r²SCAN run on hexagonal barium metatitanate (P63/mmc, no. 194) finished: volume = 13.2 Å3/atom [expt.: volume 13.21 Å³/atom (296 K, diffraction)]
GGA-PBEsol run on hexagonal elemental tin (Sn) (P63/mmc, no. 194) finished: C33 = 82.73 GPa, C44 = 19.12 GPa, Poisson's ratio (Hill) = 0.276, empirically estimated Vickers hardness = 3.359 GPa, longitudinal sound speed in the polycrystalline material = 3.567 km/s, transverse acoustic velocity v_T in polycrystalline form = 1.983 km/s [expt.: Sn (I41/amd): Vickers hardness 5 kgf/mm², longitudinal speed of sound 3300 m/s (293 K); Sn (tetragonal, I41/amd): Poisson's ratio 0.33 (298 K); Sn (β-Sn (white), I41/amd): transverse speed of sound 1650 m/s, or 1.65 km/s (293 K)]
LDA run on trigonal SnSSe (P3m1, no. 156), P3m1 configuration, 40% heteroatomic pairs (remark: doubtful: it includes the strain energy of another functional's geometry) finished: ΔE relative to the P3m1 ordered structure (20% unlike pairs) = 2.564 meV/atom
GGA-PBEsol run on rhombohedral BaCdC2O6 (R-3m, no. 166), in the unit cell of BaMgC2O6 finished: incompressibility = 132 GPa